Ga6AuLa in P4/mmm, #123, P = 10 GPa by HSE12s → atomic volume 18.1 A^3/atom
La2SrS2F4 in I4/mmm, #139, (001) biaxial strain, ε = +1% by r2SCAN → atomic volume 18.3 A^3/atom
CsScSeTe in R3m by PET-OMat-S (machine-learned potential) → atomic volume 33.0 A^3/atom
Ni2TiZrGe4 in P4mm, #99, P = 10 GPa by r2SCAN → atomic volume 14.3 A^3/atom
RuNaF6 in R-3, #148 by r2SCAN (remark: doubtful: two programs disagree under PBEsol) → atomic volume 14.5 A^3/atom
Ir9Nb2Ti in P-3m1, #164 by r2SCAN → atomic volume 14.7 A^3/atom
Al5N3As2 in Cm by PBEsol → atomic volume 14.3 A^3/atom
OsLuSi3 in I4mm, #107 by revTPSS (remark: doubtful: the pseudopotential, basis or grid may have caused an error) → atomic volume 15.9 A^3/atom
merenskyite (palladium ditelluride), -1.5% uniaxial deformation along [0001] by PET-OMat-S (machine-learned potential) → atomic volume 25.2 A^3/atom [measured: unstrained PdTe2 (P-3m1): volume = 23.90 Å³/atom (113 K, diffraction)]
Pt5Co in P-62m, #189 by PBEsol → atomic volume 14.5 A^3/atom
WNbSSe3 in P3m1, #156 by r²SCAN+rVV10 → atomic volume 20.8 A^3/atom
Mg3BaS4 in P6_3/mmc, #194 by SevenNet-0 (machine-learned potential) → atomic volume 21.3 A^3/atom